DFT (r2SCAN) gives PaSr3LiN4 [Pnna] a formation energy of -0.99 eV/atom. DFT (r2SCAN) predicts that the (001) facet of SrO2 [I4/mmm] has an ionization potential of 5.07 eV. DFT (r2SCAN) predicts that NiCo3Mo3ZrSi4 [P1] has a formation energy of -0.50 eV/atom. DFT (r2SCAN) gives HfAg2O3 [C2/m] a magnetic moment of 0.00 μB/atom. DFT (r2SCAN) predicts that Ir3Ge2 [Cmcm] has a volume of 14.9 Å³/atom. r2SCANh predicts that Ga9In8Cu18TlO36 [P-3m1] has a calculated band gap with spin-orbit coupling of 1.46 eV, a density of 6.54 g/cm³ and an energy above competing phases of 77 meV/atom. DFT (r2SCAN) predicts that Fe6GaSb3 [P63/m] has a volume of 17.1 Å³/atom. r2SCAN+rVV10 gives Be3Zn2O5 [Cmc21] a magnetic moment of 0.00 μB/atom. DFT (r2SCAN) predicts that the (010) facet of La4GeN2 [Cmcm] has a work function of 2.51 eV. DFT (r2SCAN) predicts that VKN2 [C2/c] has a magnetic moment of 0.00 μB/atom. DFT (LDA) gives LiRhAl2 [Fm-3m] a shear modulus of 67 GPa and a Young's modulus of 173 GPa. DFT (r2SCAN) predicts that MoO3 [Ama2] has a volume of 15.8 Å³/atom. Experiment gives MoO3 (Pnma) a volume of 12.69 Å³/atom (diffraction). DFT (r2SCAN) predicts that AlAsSe [Pm] has an electronic permittivity by r2SCAN of 6.11. r2SCANh predicts that SnBa23N8F24 [Cm] has a volume of 22.6 Å³/atom. r2SCAN+rVV10 gives InAsO4 [Pbcn] a magnetic moment of 0.00 μB/atom. hybrid DFT (HSE06) gives HfHgO3 [R-3c] a calculated least direct gap of 2.88 eV, a density of 10.88 g/cm³ and an energy above competing phases of 79 meV/atom. r2SCAN+U gives CoMnSiO4 [Pnma] a volume of 11.2 Å³/atom. a learned potential, on a structure that the potential relaxed and DFT didn't predicts that Ru2Zr5Sb [I4/mcm] has a volume by a learned potential, on a structure that it relaxed and DFT didn't of 20.42 Å³ per atom, a formation energy by a learned potential, on a structure that it relaxed and DFT didn't of -0.464 eV per atom and an energy above rivals by a learned potential, on a structure that it relaxed and DFT didn't of 183 meV per atom. DFT (r2SCAN) predicts that PtBa [P63/mmc] has a density of 9.05 g/cm³, an energy above competing phases of -43 meV/atom, a cohesive energy of 4.75 eV/atom and a states at Fermi level of 0.25 per eV per atom. hybrid DFT (HSE06) predicts that CuBaSF [P4/nmm] has a magnetic moment of 0.00 μB/atom. DFT (r2SCAN) predicts that TiZr11Ge2N4Te2 [Pmm2] has a formation energy of -1.24 eV/atom. DFT (r2SCAN) gives Mg2Cu3Si [P63/mmc] a density of 5.29 g/cm³, an energy above competing phases of -74 meV/atom, a cohesive energy of 3.54 eV/atom and a states at Fermi level of 0.21 per eV per atom. r2SCAN, from the Fermi surface gives B2 MnNi [Pm-3m] a mean plasma frequency of 6.34 eV. DFT (r2SCAN) predicts that the v_O× defect in Ir6Ba3KO19 [R3] has a change of the net moment by a vacancy of 0.41 μB.